Formula & Space group & System & Theory & Remark & Average volume per atom [A^3/atom] & observed \\
\hline
Cu2 O1 & Pn-3m, cubic & - & DFT-HSE06 & - & 13 & volume 12.96 Å³/atom (diffraction) \\
C49 TiSi2 & - & under biaxial strain of +1% in the (100) plane & SevenNet-0 (machine-learned potential) & - & 14 & unstrained TiSi2 (Fddd): volume 14.14 Å³/atom (diffraction) \\
alpha-SnSe & - & - & r2SCAN+rVV10 & - & 27 & SnSe (Fm-3m): volume 27.27 Å³/atom (diffraction) \\
Ge1 Si1 W1 & Cmmm, orthorhombic & - & MS0 & - & 14 & - \\
L12 Al3Y & - & - & DFT-PBEsol & - & 19 & - \\
Ag1 Al1 Se3 Zn1 & Cm, monoclinic & - & DFT-PBEsol & - & 24 & - \\
O3 Pb2 & P21/c, monoclinic & under 4 GPa & DFT-PBEsol & - & 15 & O3 Pb2 (P21/c) at ambient pressure: volume 15.28 Å³/atom (diffraction) \\
Sc2RuIn & P4/mmm & at 1.5 GPa & DFT-r2SCAN & - & 19 & Sc2RuIn (P4/mmm) at ambient pressure: volume 19.23 Å³/atom (293 K, diffraction) \\
Ge1 Si5 W3 & C2, monoclinic & - & DFT-HSE06 & - & 14 & - \\
Mo1 Ru1 & Pmmn, orthorhombic & - & r2SCAN+rVV10 & - & 15 & - \\
In1 Mg3 Pt2 & Pn-3m, cubic & - & DFT-r2SCAN & - & 21 & - \\
Ag1 Ga1 Mg1 Rh1 & F-43m, cubic & - & DFT-r2SCAN & - & 15 & - \\
BaSrLa2F10 & C2 & - & DFT-r2SCAN & - & 16 & - \\
Cu4 Pd1 Zn3 & Im-3m, cubic & - & SOGGA & - & 12 & - \\
Be2 Hg4 Se5 Te1 & Cm, monoclinic & - & DFT-PBEsol & - & 25 & - \\
Mg2 Si1 Sn1 Sr1 & I4mm, tetragonal & - & SCAN+rVV10 & - & 25 & - \\
Ti3Ir2NiGa2Al & Amm2 & - & SevenNet-0 (machine-learned potential) & - & 15 & - \\
Pt2AgZn & Pmmm & - & DFT (LDA) & - & 15 & - \\
Cd4 Pb1 Se5 & Imm2, orthorhombic & - & DFT-PBEsol & - & 30 & - \\
Al1 Ga1 Lu3 N5 & I4mm, tetragonal & - & DFT-PBEsol & - & 12 & - \\
LaEu3Fe4C4 & I4mm & - & HISS & - & 17 & - \\
Cd1 Cu1 Mg1 & P4/nmm, tetragonal & - & AM05 & - & 17 & - \\
Rh1 Sn2 & Fm-3m, cubic & under biaxial strain of -1% in the (001) plane & DFT-r2SCAN & - & 21 & unstrained Rh1 Sn2 (I4/mcm): volume 19.37 Å³/atom (diffraction) \\
orthorhombic NiSi & Pnma, orthorhombic & -3% [001] uniaxial strain & AM05 & - & 12 & unstrained NiSi (Pnma): volume 12.10 Å³/atom (diffraction) \\
Hg3 S2 Se1 Te1 Zn1 & Cm, monoclinic & - & PET-OMAD-S (machine-learned potential) & - & 27 & - \\
Ag1 Cd1 Y2 & P4/mmm, tetragonal & - & DFT-HSE06 & - & 25 & - \\
Al5 Cu4 Ir1 & P4/m, tetragonal & - & DFT-HSE06 & - & 13 & - \\
Pb4 S2 Se1 Te1 & R3m, rhombohedral & - & DFT-PBEsol & - & 28 & - \\
α-N & Pa-3, cubic & under 1 GPa & rVV10 & doubtful: two programs disagree under rVV10 & 17 & - \\
Nb2Si & I4/mcm & - & DFT-HSE06 & - & 16 & - \\
Na4BaSr3As4 & P-43m & - & CAM-B3LYP & - & 32 & - \\
Se7 Te1 W3 Zr1 & P3m1, trigonal & - & r2SCAN+D3(BJ) & - & 22 & - \\